Computed values

Calculations on tungsten tetraboride (WB<sub>4</sub>) in P6<sub>3</sub>/mmc with r²SCAN yield a bulk elastic modulus of 305 GPa. As measured, WB4 (hexagonal hP10, P63/mmc) has a bulk modulus of 262.5 GPa (single crystal, 295 K, single-crystal X-ray diffraction under pressure to 54 GPa).
With r2SCAN+rVV10, we obtain for La<sub>3</sub>NTeSe in P2<sub>1</sub>/m a bulk elastic modulus of 48 GPa.
With r²SCAN, we obtain for Nb<sub>3</sub>VMo in C2/m a bulk elastic modulus of 174 GPa.
With r²SCAN, we obtain for NiPtCuZn in F-43m a bulk elastic modulus of 194 GPa.
Calculations on HfMnAu4 in P4/mmm with r²SCAN yield a bulk elastic modulus of 149 GPa.
With r2SCAN+rVV10, we obtain for (H<sub>6</sub>IO<sub>6</sub>)(HSO<sub>4</sub>) in P-1 a bulk elastic modulus of 16 GPa.
With r²SCAN, we obtain for CeRh<sub>6</sub>Ge<sub>4</sub> in P-6m2 a bulk elastic modulus of 189 GPa.
Calculations on ScPd6Sn2 in C2/m with r²SCAN yield a bulk elastic modulus of 148 GPa.